## orthorhombic PbIr<sub>2</sub>Ca<sub>2</sub> (space group #71)
PET-OMAD-S (machine-learned potential) results
bulk elastic modulus: 81 GPa

## trigonal Zn<sub>5</sub>HgTe<sub>6</sub> (space group #156)
SevenNet-l3i5 (machine-learned potential) results
single-crystal elastic constant C44: 15.14 GPa
VRH Poisson's ratio: 0.318
polycrystalline longitudinal sound velocity: 3.355 km/s
polycrystalline transverse sound velocity: 1.733 km/s
Θ<sub>D</sub> (elastic): 184.4 K

## tetragonal AgErTe<sub>2</sub> (space group #113), under an applied pressure of 1 GPa
DFT-PBEsol results
a-axis length: 6.849 Å
crystallographic density D<sub>x</sub>: 8.020 g cm⁻³
average nearest-neighbor distance: 2.866 Å
smallest first-neighbour distance of silver: 2.840 Å
maximum distance from Ag to its first-shell neighbors: 2.840 Å
change in cell volume: -2.907 %
measured: AgErTe2 (tetragonal, AgGdTe2 type, P-421m) at ambient pressure: density = 7.6 g/cm³ (single crystal, X-ray)

## stannite-type SnHgCu<sub>2</sub>Se<sub>4</sub>
DFT-r2SCAN results
589 nm reflectivity: 28.91 %
n at 589 nm: 2.814
optical constant k at λ = 589 nm: 1.135
n at 193 nm: 2.052
optical constant k at λ = 193 nm: 1.698

## rhombohedral Cd<sub>5</sub>S<sub>3</sub>SeTe (space group #160)
DFT-r2SCAN results
remark: doubtful
density of states within about 0.2 eV of the Fermi energy: 0.111 states/eV per atom

## trigonal Pd<sub>2</sub>PtTe<sub>3</sub>Se<sub>3</sub> (space group #156)
BEEF-vdW results
density of states within about 0.2 eV of the Fermi energy: 0.423 states/eV per atom

## rhombohedral InHgPTe (space group #160)
SOGGA results
ΔH<sub>f</sub>: -0.09 eV per atom

## monoclinic Sr<sub>4</sub>GeSeBr<sub>2</sub> (space group #10)
DFT-PBEsol results
Voigt–Reuss–Hill shear modulus: 16.27 GPa
Hill-averaged Young's modulus: 40.40 GPa
VRH Poisson's ratio: 0.242
polycrystalline longitudinal sound velocity: 3.355 km/s
polycrystalline transverse sound velocity: 1.958 km/s
Θ<sub>D</sub> (elastic): 202.8 K

## hexagonal BiCu<sub>2</sub>Ba<sub>2</sub>As (space group #187)
DFT-PBEsol results
density of states within about 0.4 eV of the Fermi energy: 0.246 states/eV per atom

## Zn2Sn2Se3Te (space group P4mm)
PET-OMAD-S (machine-learned potential) results
ΔH<sub>f</sub>: -0.34 eV per atom

## LaPtSn (space group F-43m)
DFT (LDA) results
density of states within about 0.2 eV of the Fermi energy: 1.844 states/eV per atom
⟨v<sub>F</sub>⟩: 1.737 10⁵ m/s

## hexagonal InK<sub>2</sub> (space group #191)
rMS-RPBEl results
calculated bandgap: 0.00 eV

## tetragonal Mo<sub>2</sub>V (space group #139)
SCAN results
calculated bandgap: 0.00 eV

## orthorhombic Sn<sub>2</sub>CdPbSe<sub>4</sub> (space group #66)
DFT (LDA) results
remark: doubtful: it includes the strain energy of another functional's geometry
energy relative to the I4/mmm ordering: 7.157 meV/atom

## cubic WCoBa<sub>2</sub>O<sub>6</sub> (space group #225)
PET-OMat-S (machine-learned potential) results
volume: 13.9 A^3/atom
measured: volume = 13.33 Å³/atom (diffraction)

## tetragonal MgPb<sub>2</sub>Si<sub>2</sub>O<sub>7</sub> (space group #113)
DFT-HSE06 results
calculated direct band gap: 4.078 eV
directionally averaged hole effective mass (harmonic mean): 2.435 m₀

## orthorhombic cerium monosilicide (space group #62), uniaxially strained by +0.8% along [010]
DFT-PBEsol results
density of states within about 0.2 eV of the Fermi energy: 3.219 states/eV per atom
spin polarization near the Fermi level: 46.53 %
largest atomic spin magnetic moment: 0.442 μB
elastic strain energy: 0.459 meV/atom
σ (uniaxial, tension positive): 0.707 GPa

## Gd2Cu2In (space group P4/mbm)
DFT-r2SCAN results
ΔH<sub>f</sub>: -0.39 eV per atom

## tetragonal Sn<sub>2</sub>PdNiSr (space group #129)
PET-OMat-S (machine-learned potential) results
remark: without LO-TO splitting
highest Γ-point phonon frequency: 204 cm-1

## monoclinic Ni<sub>2</sub>Ca<sub>3</sub>Sr<sub>2</sub> (space group #12)
DFT-r2SCAN results
density of states within about 0.2 eV of the Fermi energy: 0.534 states/eV per atom
Voigt–Reuss–Hill shear modulus: 11.37 GPa
Hill-averaged Young's modulus: 29.30 GPa
VRH Poisson's ratio: 0.288
polycrystalline longitudinal sound velocity: 3.517 km/s
polycrystalline transverse sound velocity: 1.918 km/s

## monoclinic FeNbTi<sub>3</sub> (space group #12), under an applied pressure of 8 GPa
DFT-PBEsol results
density of states within about 0.2 eV of the Fermi energy: 0.974 states/eV per atom

## HfZrB (space group P2/m), -1.6% biaxial strain in the (001) plane
DFT-r2SCAN results
maximum distance from Zr to its first-shell neighbors: 3.270 Å
strain along the (001) plane normal: 0.919 %

## trigonal CoRu<sub>7</sub>Nb<sub>2</sub> (space group #156)
PET-OMat-S (machine-learned potential) results
volume: 14.4 A^3/atom

## rhombohedral Al<sub>4</sub>InP<sub>4</sub>Sb (space group #160), +1% biaxial strain parallel to (0001)
Hartree-Fock results
calculated direct band gap: 6.955 eV